Calculated properties

Mo6SiP8 (P31m, no. 157) by r²SCAN -> magnetization M 0.00 Bohr magnetons per atom
KF3 (I4/mcm, no. 140) by HSE06 -> formation energy from the elements -1.32 eV/atom
RuP3 (Im-3) by r²SCAN -> magnetization M 0.00 Bohr magnetons per atom
Ba3NTe (P63/mmc, no. 194) by PBE -> majority-minus-minority spin polarisation of the current 23 %, maximum-to-median ratio of the three principal plasma frequencies 1.0
ZnHBr (P212121, no. 19) by r²SCAN+rVV10 -> magnetization M 0.00 Bohr magnetons per atom
NiBi6Br (Cm, no. 8), metal: Li by r²SCAN+rVV10 -> reduction potential vs. Li 2.39 V, Q_red (first step, Li uptake) 19 mAh/g
BaPt4Sn12 (Im-3, no. 204) by a learned potential, at 300 K with vibrations, on a structure that the potential relaxed and DFT didn't -> MLIP atomic volume at 300 K with phonon contributions 24.65 Å³ per atom
Na2VBr2Cl2 (Cmmm, no. 65) by r²SCAN+U+rVV10 -> maximum local magnetic moment 2.52 μB, magnetization 0.00 T, FM stabilisation energy against the most favourable competing order -5 meV per magnetic atom
Sr3SnI8 (R-3m, no. 166) by r²SCAN+rVV10 -> static relative permittivity 15.0
CsKSc2O4 (Pm, no. 6) by r²SCAN -> static relative permittivity 19.0
WOCl2 (C2/m), wavelength: 760, thickness: 10 by r²SCAN+rVV10 -> b* value 25, CIE 1976 a,b chroma 26, flat-surface absorptance averaged over the solar spectrum 59 %, light transmittance τv of a layer of thickness 10 nm under daylight illumination 96 %, spectral width of the hyperbolic region 1.26 eV, polarization contrast in reflectance at 760 nm 78 points
α-ZrNCl by HSE06 -> calculated Eg (direct) 2.92 eV [measured: ZrNCl (R-3m): smallest direct gap = 3.4 eV (at an unstated temperature, by optical absorption)]